{"formula": "Bi8Pd3Rh", "sg": "#10", "case": "(102)-oriented surface", "xc": "r²SCAN+rVV10", "surface energy per unit area [J/m²]": 0.86}
{"formula": "Ag2CuFeO4", "sg": "#12", "xc": "r²SCAN+U", "D_calc [g/cm³]": 6.66, "formation energy with respect to competing phases [meV atom⁻¹]": 37, "density of states at the Fermi level [per eV per atom]": 0.28}
{"formula": "AgInTe4Zn2", "sg": "#121", "xc": "Boltzmann equation in r²SCAN", "ratio of coherence conductivity κ_c to total lattice thermal conductivity κ_L at 300 K (BTE with the r2SCAN functional) [%]": 2.26, "ratio of maximum to minimum directional lattice thermal conductivity at 300 K from the Boltzmann transport equation with the r2SCAN functional": 1.07, "κ_lat along the lowest-conductivity axis (T = 300 K, BTE, r²SCAN) [W m-1 K-1]": 3.63, "average frequency-normalised phonon broadening at 300 K at the r2SCAN level [%]": 1.7, "isotropic average of the lattice thermal conductivity tensor at 300 K (Boltzmann transport, r2SCAN meta-GGA) [W m-1 K-1]": 3.79}
{"formula": "K2O12P4Sr", "sg": "#82", "xc": "PBE0, of the electrons alone, at long wavelengths", "birefringence Δn": 0.018, "real part of the refractive index": 1.502}
{"formula": "O3SbZn", "sg": "#146", "xc": "r2SCAN", "heat of formation [eV/atom]": -1.40}
{"formula": "antimony trioxide (Sb2O3)", "sg": "#56", "xc": "r²SCANh", "calculated lowest direct bandgap [eV]": 3.26, "calculated band gap in the presence of spin-orbit coupling [eV]": 3.25, "D_calc [g/cm³]": 5.67, "formation energy with respect to competing phases [meV atom⁻¹]": 8, "lab value": "optical gap 3.3 eV (orthorhombic), band gap 3.32 eV (powder, UV-Vis diffuse reflectance), density 5.8292 g/cm³ (valentinite, orthorhombic, X-ray)"}
{"formula": "CdCu2Se2SiTe2", "sg": "#5", "xc": "r²SCAN+rVV10", "shear modulus [GPa]": 24, "tensile modulus [GPa]": 65}
{"formula": "CdNSm3", "sg": "#221", "xc": "HSE06", "D_calc [g/cm³]": 7.91, "formation energy with respect to competing phases [meV atom⁻¹]": -43}
{"formula": "ordered Mg0.75Cd0.25Se", "sg": "#215", "xc": "r2SCAN", "heat of formation [eV/atom]": -1.29}
{"formula": "LiSbYb", "sg": "#62", "case": "(001)-oriented surface", "xc": "r²SCAN+rVV10", "electron work function [eV]": 3.43}
{"formula": "ordered Ba0.5Ca1.5LaSbO6", "sg": "#1", "xc": "r²SCANh, of the electrons alone, at long wavelengths", "birefringence Δn": 0.024, "real part of the refractive index": 1.929}
{"formula": "CaGeTe2", "sg": "#6", "xc": "AMSET (on HSE06's bands)", "electron mobility (μ_e) in the PD [cm²/Vs]": 144.4, "hole mobility in the photodiode [cm²/Vs]": 103.4}
{"formula": "perovskite dysprosium manganite", "xc": "r²SCAN+U", "remark": "4f moments left out", "net magnetization [Bohr magnetons per atom]": 0.80}
{"formula": "Lu6O12W", "sg": "#148", "xc": "HSE06", "calculated band-gap energy [eV]": 4.32}
{"formula": "InPSZn", "sg": "#160", "case": "temperature: 300, mass of: S, mass: 14.0", "xc": "Boltzmann equation in r²SCAN, with S's mass set to 14", "orientation-averaged phonon thermal conductivity at 300 K from the Boltzmann transport equation using r²SCAN and a modified mass for one element [W m-1 K-1]": 16.01, "lattice thermal conductivity along the most conductive direction at 300 K (BTE, r2SCAN, atomic mass of one element changed) [W m-1 K-1]": 17.45, "minimum over directions of the lattice thermal conductivity κ_l at 300 K from r2SCAN Boltzmann transport with mass substitution on one element [W m-1 K-1]": 15.29, "ratio of maximum to minimum directional lattice thermal conductivity at 300 K from the Boltzmann transport equation with r2SCAN and an altered atomic mass for one element": 1.14, "r2SCAN BTE isotope-pure κ_ph at T = 300 K, averaged over directions, with one element assigned a different mass [W m-1 K-1]": 16.38, "mean relative phonon linewidth at 300 K (BTE, r2SCAN, one element's mass changed) [%]": 1.30}
{"formula": "tin monosulfide (SnS)", "sg": "#62", "xc": "AMSET without the carriers' screening of phonons (r²SCAN's bands fitted to HSE06's, with spin-orbit coupling)", "AMSET electron drift mobility at T = 600 K [cm²/Vs]": 103, "(S²σ)_max (n-type, T = 600 K, AMSET) [μW/(cm K²)]": 19.4, "n-type Seebeck coefficient S (10¹⁹ cm⁻³, 600 K, AMSET) [μV K⁻¹]": -272, "peak n-type ZT at 600 K with an assumed lattice thermal conductivity": 0.60, "electron mobility μ_e at 600 K along the second-highest-mobility axis (AMSET) [cm²/Vs]": 99, "electron POP scattering rate at 600 K (undoped crystal) [per ps]": 74.1}
{"formula": "layered hexagonal MgMoN2", "xc": "r²SCAN, without spin-orbit coupling, averaged at 300 K, over all directions", "⟨m_h*⟩ [m_e]": 0.45}
{"formula": "zinc silicate (Zn2SiO4)", "sg": "#148", "xc": "r2SCAN", "shear modulus [GPa]": 36, "tensile modulus [GPa]": 99}
{"formula": "HfIrZn", "sg": "#63", "xc": "r2SCAN", "shear modulus [GPa]": 78, "tensile modulus [GPa]": 205}
{"formula": "Sr16Cu8O23", "sg": "P-1", "xc": "r²SCAN+U", "remark": "without scattering by spins", "a-axis lattice thermal conductivity κ_lat at 300 K (r2SCAN+U, phonon BTE) [W m-1 K-1]": 5.59, "lattice thermal conductivity along the b axis at 300 K (BTE, r2SCAN+U) [W m-1 K-1]": 5.08, "c-axis lattice thermal conductivity at 300 K from the Boltzmann transport equation with r2SCAN+U [W m-1 K-1]": 4.86, "lattice thermal conductivity along the most conductive direction at 300 K (BTE, r2SCAN+U) [W m-1 K-1]": 5.64, "average κ_L at 300 K without isotope scattering (r2SCAN+U, phonon BTE) [W m-1 K-1]": 5.23}
{"formula": "melilite-type Ca2Ge2O7Zn", "case": "(101)-oriented surface", "xc": "r2SCAN", "ionization potential [eV]": 6.17}
{"formula": "CsDyBeTe3", "sg": "Cmcm", "xc": "r2SCAN", "heat of formation [eV/atom]": -1.25}
{"formula": "langasite-type Ga5La3O14Zr", "xc": "r2SCAN", "hydrostatic piezoelectric strain constant [pC/N]": 0.0, "highest piezoelectric charge constant in shear [pC/N]": 5.2, "maximum thickness-shear electromechanical coupling coefficient k² [%]": 0.74}
{"formula": "In4P4SZn", "sg": "#160", "xc": "r²SCAN+rVV10", "bulk modulus B_0 [GPa]": 70}
{"formula": "Hg2Te3Zn", "sg": "#44", "case": "temperature: 300, grain: 50", "xc": "r2SCAN", "maximum directional lattice thermal conductivity at 300 K from the Boltzmann transport equation with r2SCAN [W m-1 K-1]": 1.06, "isotope-pure κ_ph at T = 300 K, averaged over directions (BTE, r2SCAN) [W m-1 K-1]": 0.93, "fractional four-phonon contribution to the inverse lifetime of heat-carrying phonons at 300 K from Boltzmann transport theory at the r2SCAN level [%]": 31.5, "phonon mean free path at which the normalized cumulative κ_L reaches 0.5 (BTE with r2SCAN, T = 300 K) [nm]": 46.1, "κ_lat along the a axis at 300 K from the phonon Boltzmann equation in r2SCAN [W m-1 K-1]": 1.06, "κ_lat,b (300 K, BTE, r2SCAN) [W m-1 K-1]": 0.80}
{"formula": "ordered Mg0.25Hg0.25Cd0.5Se", "sg": "#121", "xc": "HSEsol", "high-frequency relative permittivity": 6.20, "wavenumber of the lowest optical phonon at the Γ point [cm-1]": 38, "highest zone-centre phonon wavenumber with the longitudinal-optical (LO) correction [cm-1]": 300}
{"formula": "ordered BeGe0.5Si0.5N2", "sg": "#82", "case": "(112)-oriented surface", "xc": "r²SCAN+rVV10", "remark": "may be polar", "surface energy per unit area [J/m²]": 3.36}
{"formula": "ordered BeSn0.5Ge0.5As2", "sg": "#82", "xc": "phonons at Γ and the response to a field (r²SCAN)", "static permittivity entered in the AMSET transport calculation": 12.8, "polar phonon effective energy ħω_eff [meV]": 31}
{"formula": "WFeB", "sg": "Pnma", "case": "(112) surface", "xc": "r2SCAN", "electron work function [eV]": 4.72}
{"formula": "Bi5LaO9", "sg": "#8", "xc": "HSE06", "average in-plane hole effective mass (HSE06) [m_e]": 1.79}
{"formula": "Sr4Al6O12Se", "sg": "I-43m", "xc": "r²SCAN+rVV10", "shear modulus [GPa]": 34, "tensile modulus [GPa]": 90}
{"formula": "Zr3AlC2 MAX phase", "sg": "P63/mmc", "xc": "r2SCAN", "atomic volume [Å3/atom]": 16.0}